Task: estimate the r2SCAN meta-GGA result for the P<sub>S</sub> defect (site 4 of 4) in In<sub>5</sub>RbS<sub>8</sub> [C2/m] (substituted fraction x = 1/16).
Answer: calculated widest gap near the Fermi level 0.830 eV and calculated gap between filled and empty levels 0.641 eV

Task: estimate the DFT (PBEsol) result for the (10-10) surface of Ti6CoSe2 [P-62m] (17.8 Å film).
Answer: density of states within about 0.2 eV of the Fermi level 0.853 states/eV per atom, spin polarisation near the Fermi level 5.10 % and largest spin moment on one atom 0.465 μB

Q: What does r2SCAN meta-GGA give for Ge substituting for Sn (site 1 of 2) in Ni8AgCu4Sn3 [Pmmm] (1 in 6)?
A: The density of states within about 0.4 eV of the Fermi level is 0.454 states/eV per atom.

Q: What does r2SCAN meta-GGA give for NiKCs<sub>2</sub>F<sub>6</sub> [Fm-3m]?
A: The lattice constant a is 8.914 Å.
Measurements on it find a = 8.93 Å (powder).

Task: estimate the MVS result for the PdNbTiHf(1 1 0) surface [P4mm] (9.2 Å thick).
Answer: work function 4.29 eV

Q: What does MACE-MPA-0 (machine-learned potential) give for a neutral Al vacancy (site 2 of 6) in Ru3CuAl6 [Amm2] (30-atom cell, from the pure elements)?
A: The formation energy is 1.51 eV.

Task: estimate the DFT (PBEsol) result for Mn2Ni2PdCu [I4/mmm].
Answer: density of states within about 0.4 eV of the Fermi level 0.624 states/eV per atom, spin polarisation near the Fermi level -2.54 %, largest spin moment on one atom 3.412 μB and energy of mixing from Mn2Pd3Cu and Mn2Ni3Cu in the P4/mmm structure 37.97 meV/atom

Q: What does DFT-LDA give for a sheet of Pt<sub>3</sub>TeSe<sub>5</sub> [R3] (2-layer)?
A: The calculated band gap is 0.28 eV.

Task: estimate the r2SCAN meta-GGA result for the AlInPAs(0 1 0) surface [Cm] (10.2 Å thick).
Answer: ionization potential 5.52 eV

Q: What does WC give for SnW<sub>3</sub> [Pm-3n]?
A: The density of states within about 0.4 eV of the Fermi level is 0.513 states/eV per atom.

Q: What does HISS give for the AgBaSi(11-20) surface [P6<sub>3</sub>/mmc] (10.9 Å thick)?
A: The calculated band gap is 0.00 eV.

Task: estimate the DFT (PBEsol) result for a neutral K interstitial in KICl2 [C2/c] (32-atom cell).
Answer: largest shift of a host atom 0.317 Å

Task: estimate the r2SCAN meta-GGA result for the Ti<sub>Hf</sub> defect in ordered Hf<sub>0.5</sub>Zr<sub>0.5</sub>Zn<sub>2</sub> [F-43m] (substituted fraction x = 1/4).
Answer: spin polarisation near the Fermi level -7.94 %

Q: What does HSEsol give for the Ni<sub>5</sub>Co(1 0 0) surface [Cmmm] (10.4 Å thick) (remark: doubtful: the run may have ended in a false, metastable or unconverged electronic or spin state)?
A: The magnetic moment is 1.04 μB/atom.

Task: estimate the r2SCAN meta-GGA result for the Au<sub>i</sub><sup>×</sup> defect in MnAuCs<sub>2</sub>Br<sub>6</sub> [I4/mmm] (supercell of 30 atoms).
Answer: net spin moment of the cell 13 μB and largest spin moment on one atom 4.322 μB

Q: What does DFT (PBEsol) give for Ag<sub>4</sub>Au<sub>3</sub> [C2/m] (remark: without LO-TO splitting)?
A: The highest zone-center phonon is 177 cm-1.

Task: estimate the DFT (PBEsol) result for CrRbCl<sub>3</sub> [P-1] (remark: not the ground state; doubtful: it relaxed to a cell whose proportions differ from the given one's by over 8%).
Answer: largest spin moment on one atom 3.470 μB

Q: What does PET-MAD-S 1.6 (machine-learned potential) give for Ti<sub>5</sub>SbP<sub>2</sub> [I4/mcm]?
A: The elastic constant C44 is 78.93 GPa and the Poisson's ratio (Hill average) is 0.227.

Task: estimate the r2SCAN meta-GGA result for a neutral N vacancy (site 1 of 2) in Sc2N [R-3m] (24-atom cell).
Answer: density of states within about 0.4 eV of the Fermi level 0.867 states/eV per atom

Task: estimate the r²SCAN+rVV10 result for the Fe<sub>Ni</sub> defect in Ga<sub>2</sub>NiBa [Cmcm] (substituted fraction x = 1/8) (remark: doubtful).
Answer: net spin moment of the cell 2.361 μB

Task: estimate the DFT-LDA result for NiCu<sub>4</sub> [I4/m] (remark: doubtful: it includes the strain energy of another functional's geometry).
Answer: formation energy 0.03 eV/atom

Q: What does DFT (PBEsol) give for the Cs<sub>i</sub><sup>×</sup> defect in VMnCsCl<sub>6</sub> [P312] (27-site supercell, all Δμ = 0 relative to the elemental phases)?
A: The formation energy is -2.00 eV.

Task: estimate the DFT (PBEsol) result for the Zn<sub>4</sub>PtY<sub>5</sub>(1 0 1) surface [P4/mmm] (10.4 Å thick).
Answer: density of states within about 0.2 eV of the Fermi level 0.941 states/eV per atom

Q: What does DFT (PBEsol) give for the V<sub>Al</sub><sup>×</sup> defect (site 5 of 6) in Al<sub>6</sub>GaAs<sub>6</sub>Sb [R3m] (supercell of 42 atoms) (remark: doubtful: the moment doesn't fit the electron count, so bands are partly filled on this k-mesh)?
A: The net spin moment of the cell is 0.556 μB and the largest spin moment on one atom is 0.071 μB.

Task: estimate the DFT (PBEsol) result for Al<sub>3</sub>Fe<sub>3</sub>Mn<sub>2</sub> [Immm] (remark: without LO-TO splitting).
Answer: highest zone-center phonon 433 cm-1

Task: estimate the DFT (PBEsol) result for Ga4AlIn3As6Sb2 [Cm].
Answer: energy of mixing from Ga2Al2As3Sb and Ga2In2As3Sb in the Cmm2 structure 5.232 meV/atom

Task: estimate the DFT (PBEsol) result for the NiNb<sub>8</sub>(1 1 0) surface [I4/mmm] (20.3 Å thick).
Answer: density of states within about 0.2 eV of the Fermi level 1.085 states/eV per atom

Task: estimate the DFT-LDA result for the Pt<sub>Ni</sub> defect in Ni<sub>2</sub>MgP<sub>2</sub> [I4/mmm] (substituted fraction x = 1/10) (remark: doubtful: it includes the strain energy of another functional's geometry).
Answer: substitution energy 0.54 eV

Task: estimate the r2SCAN meta-GGA result for a neutral Se vacancy in MgPb3S3Se [R3m] (32-atom cell).
Answer: mean outward shift of the defect site's first shell of neighbours -0.121 Å and largest shift of a host atom 0.158 Å

Q: What does DFT (PBEsol) give for Br substituting for Se in Sc2S2Se [Immm] (1 in 7) (remark: doubtful)?
A: The substitution energy is -0.22 eV.

Q: What does r2SCAN meta-GGA give for Pt<sub>2</sub>RhTi<sub>3</sub> [P4/mmm]?
A: The formation energy is -0.90 eV/atom.

Task: estimate the HSEsol result for the Zn<sub>As</sub> defect in Pt<sub>3</sub>La<sub>2</sub>As [Fmmm] (substituted fraction x = 1/6).
Answer: density of states within about 0.4 eV of the Fermi level 0.383 states/eV per atom